When Y3Ni6Zn5 (space group Immm) is calculated with r2SCAN meta-GGA, the volume is 15.5 Å³ per atom. Experiment gives Sr2CaMoO6 (P21/c) a volume of 13.79 Å³/atom (diffraction). We ran r2SCAN meta-GGA on the strontium calcium molybdenum oxide Sr2CaMoO6 (space group P21/c, no. 14) and found that its volume is 13.8 Å³ per atom. When the calcium ruthenium iridium oxide Ca2RuIrO6 (space group C2/m, no. 12) is calculated with r2SCAN meta-GGA, the volume is 11.2 Å³ per atom. We ran r²SCAN+rVV10 on the sodium gallium selenide NaGaSe2 (space group I4/mcm, no. 140) and found that its volume is 22.6 Å³ per atom. When Ba2ZnAs2 (Ibam) is measured, the volume is 30.14 Å³/atom (200 K, diffraction). We ran r2SCAN meta-GGA on the barium zinc arsenide Ba2ZnAs2 (space group Ibam, no. 72) and found that its volume is 30.8 Å³ per atom. We ran r2SCAN meta-GGA on the manganese cobalt germanide Mn2CoGe (space group Imm2, no. 44) and found that its volume is 13.1 Å³ per atom. We ran r2SCAN meta-GGA on the lithium magnesium arsenide LiMgAs (space group P4/nmm, no. 129) and found that its volume is 20.4 Å³ per atom. When Bi2O2(SO4) (space group C2/c, no. 15) is calculated with r2SCAN meta-GGA, the volume is 13.1 Å³ per atom. We ran r2SCAN meta-GGA on the barium beryllium nitride Ba2BeN2 (space group I4/mmm, no. 139) and found that its volume is 20.4 Å³ per atom. When KGa3 (I-4m2) is measured, the volume is 24.30 Å³/atom (diffraction). We ran r2SCAN meta-GGA on KGa3 (space group I-4m2) and found that its volume is 23.8 Å³ per atom. When Mg2SbN3 (space group C2/m, no. 12) is calculated with r2SCAN meta-GGA, the volume is 10.7 Å³ per atom. We ran r²SCAN+rVV10 on Pt5SnSi (space group P4/mmm) and found that its volume is 15.8 Å³ per atom. We ran r2SCAN meta-GGA on the sodium strontium bromide NaSrBr3 (space group R-3, no. 148) and found that its volume is 34.1 Å³ per atom. We ran r²SCAN+rVV10 on orthorhombic zinc tin nitride (space group Pna21, no. 33) and found that its volume is 13.3 Å³ per atom. When intermetallic GdCd3 (space group P63/mmc, no. 194) is calculated with r2SCAN meta-GGA, the volume is 23.6 Å³ per atom. Experiment gives BaBOF3 (P21/c) a volume of 12.93 Å³/atom (296 K, diffraction). When BaBOF3 (space group P21/c, no. 14) is calculated with r2SCAN meta-GGA, the volume is 13.0 Å³ per atom. As measured, Ni3Mo2O8(TeO3) (C2/m) has a volume of 12.08 Å³/atom (293 K, diffraction). When Ni3Mo2O8(TeO3) (space group C2/m, no. 12) is calculated with r²SCAN+U, the volume is 12.1 Å³ per atom. We ran r2SCAN meta-GGA on ordered NiSn0.5Si0.5 (space group Pbcm, no. 57) and found that its volume is 14.4 Å³ per atom. We ran r2SCAN meta-GGA on Al2GeS (space group I-42d) and found that its volume is 21.8 Å³ per atom. When defect chalcopyrite zinc indium telluride is calculated with HSE06+D3, the volume is 31.9 Å³ per atom. We ran r2SCAN meta-GGA on the lanthanum nickel germanide LaNiGe3 (space group Cmmm, no. 65) and found that its volume is 19.4 Å³ per atom. We ran r²SCAN+U on orthorhombic CaVO3 (space group Pnma, no. 62) and found that its volume is 10.8 Å³ per atom. We ran HSE06 hybrid DFT on orthorhombic lanthanum yttrium oxide and found that its volume is 15.2 Å³ per atom. We ran r2SCAN meta-GGA on intermetallic La3CoCu (space group P-1, no. 2) and found that its volume is 27.2 Å³ per atom. Experimentally, Na2CdSn (P63/mmc) has a volume of 27.25 Å³/atom (diffraction). We ran r2SCAN meta-GGA on intermetallic Na2CdSn (space group P63/mmc, no. 194) and found that its volume is 27.0 Å³ per atom. When InSiS3 (space group P-31m, no. 162) is calculated with r2SCAN meta-GGA, the volume is 23.0 Å³ per atom. Measurements on BaAl4S7 (Pmn21) find a volume of 22.61 Å³/atom (293 K, diffraction). When the barium aluminum sulfide BaAl4S7 (space group Pmn21, no. 31) is calculated with r²SCAN+rVV10, the volume is 22.5 Å³ per atom. When the zirconium molybdenum carbide Zr2Mo2C3 (space group C2/m, no. 12) is calculated with r2SCAN meta-GGA, the volume is 13.2 Å³ per atom. In experiments on Nb14S5 (Pnma), the volume is 16.24 Å³/atom (diffraction). We ran r2SCAN meta-GGA on Nb14S5 (space group Pnma) and found that its volume is 16.4 Å³ per atom. We ran r2SCAN meta-GGA on the iridium silicide Ir3Si2 (space group P-3m1, no. 164) and found that its volume is 14.1 Å³ per atom. We ran r2SCAN meta-GGA on the lithium barium silver arsenide LiBaAgAs2 (space group I-4m2, no. 119) and found that its volume is 22.7 Å³ per atom. When Ba4Mg(CN2)4F2 (space group I-4) is calculated with r2SCAN meta-GGA, the volume is 17.8 Å³ per atom.